TlInSe2 in R-3m, rhombohedral by r²SCAN+rVV10 → magnetic moment 0.00 μ_B/atom
CaP4 in P41212, tetragonal by r²SCAN+rVV10 → V/N 22.9 Å3/atom
TiTa2W3Ru3Sn in P4/nmm, tetragonal by r2SCAN → V/N 15.9 Å3/atom
Y3Rh in Pnma, orthorhombic by r2SCAN → formation enthalpy -0.52 eV/atom
Cu2MgO4 in Pbcm by r2SCAN → formation enthalpy -1.28 eV/atom
Cu5O2(AsO4)2 in P-1 by r²SCAN+U → magnetic moment 0.00 μ_B/atom
BaAu2O2 in I4/mmm by r²SCAN, with a core hole → site-averaged oxygen 1s XPS binding energy calculated with a core hole 529.67 eV, span of 1s XPS binding energies over all oxygen sites 0.00 eV
La2ThSc3Bi4Sb2 in C2/m by r2SCAN → calculated E_gap 0.00 eV
Na4TeBr2 in Cmmm by r2SCAN → bulk modulus 10 GPa
V2SiAs in P-6m2, hexagonal, start: r²SCAN by G₀W₀@r²SCAN → G0W0 electron lifetime at 2 eV 3.4 fs, G₀W₀ IMFP for 2 eV electrons 1.2 nm, τh at 2 eV (G₀W₀) 4.1 fs, G0W0 hole inelastic mean free path at 2 eV 2.1 nm, G₀W₀ IMFP for 5 eV electrons 0.7 nm
Co3GeSi5 in P3m1 by r²SCAN, from the Fermi surface → average Drude plasma frequency 6.08 eV
Cu2CdGeTe2S2 in C2 by r2SCAN → BTE-calculated LTC along the a axis at 300 K using r2SCAN 3.66 W/(m·K), b-axis κl at T = 300 K obtained by solving the BTE with the r²SCAN functional 3.78 W/(m·K), r2SCAN BTE lattice thermal conductivity along c at 300 K 3.75 W/(m·K), thermal-conductivity-weighted median phonon mean free path at 300 K from r2SCAN BTE calculations 115.0 nm, isotope-pure κph at T = 300 K, averaged over directions (BTE, r2SCAN) 3.70 W/(m·K), τ_4ph⁻¹/τ_tot⁻¹ for heat-carrying modes (r2SCAN-BTE, T = 300 K) 14.1 %
Sc3S2Cl2 in R-3m, rhombohedral by r2SCAN → V/N 20.4 Å3/atom
Tm2BeB3C2 in Pmc21, orthorhombic by PBEsol → ρ 8.03 g/cm³, decomposition energy (negative if stable) 33 meV/atom, N(EF) 0.22 per eV per atom
TlSbSe2 in C2/c, monoclinic by r²SCAN+rVV10 → V/N 29.7 Å3/atom; vs expt.: TlSbSe2 (Cmmm): volume = 28.21 Å³/atom (diffraction)
ordered Hg0.5Zn0.5S in I-42d, tetragonal by TASK → calculated E_gap 1.68 eV
CdIn6As4Se4 in F-43m, cubic, temperature: 600, bands: hse06, carriers: holes, doping: 19 by strained cells' levels (r²SCAN, without spin-orbit coupling) → hole deformation potential 1.9 eV
Rh2O3 in Pbcn, orthorhombic by r2SCAN → ρ 8.31 g/cm³, decomposition energy (negative if stable) -33 meV/atom, cohesive energy of the solid 4.77 eV/atom; vs expt.: density = 8.36 g/cm³ (II, orthorhombic Pbna, 298 K, X-ray density)
Sc4MgHfOs4 in P4/m by r²SCAN, with independent particles → film extinction coefficient at 365 nm 3.13, thin-film refractive index (n) at λ = 365 nm 2.79
V5SiC2 in I4/mcm, tetragonal by r2SCAN → bulk modulus 255 GPa
CdAlSiAs3 in Cc, monoclinic, (11-1) surface by r2SCAN (remark: may be polar) → specific surface energy 0.77 J m-2
CaCu4Au in P-6m2, hexagonal by r2SCAN → V/N 15.9 Å3/atom
Cs2NaInSb2 in Ibam, orthorhombic by HSE06 → calculated E_gap 1.29 eV
Cu2TiTa3O11 in Cc by r²SCAN+U → shear modulus G 71 GPa, Young's modulus E 190 GPa
Mg6Be24Se25S5 in Pm by r²SCAN+rVV10 → shear modulus G 55 GPa, Young's modulus E 135 GPa
K6NaCaSc(CN2)6 in R3m, rhombohedral by r2SCAN → magnetic moment 0.00 μ_B/atom
NiAlSi in P4/nmm by r2SCAN → formation enthalpy -0.48 eV/atom
Ge2VO6 in P42/mnm, tetragonal by r²SCAN+U → bulk modulus 256 GPa
RaHfSe3 in C2/m, monoclinic by r²SCAN+rVV10 → ρ 7.34 g/cm³, decomposition energy (negative if stable) -17 meV/atom, cohesive energy of the solid 5.18 eV/atom
CuAsTeSe in Pnma, orthorhombic by HSE06 → calculated min. direct gap 0.53 eV, calculated band gap with SOC 0.47 eV, ρ 5.83 g/cm³, decomposition energy (negative if stable) 67 meV/atom
TiSe2 in R-3m, rhombohedral by r²SCAN+D4 → V/N 24.5 Å3/atom; vs expt.: TiSe2 (P-3m1): volume = 21.80 Å³/atom (diffraction)
Ni2Be in I4/mcm by r2SCAN → shear modulus G 84 GPa, Young's modulus E 221 GPa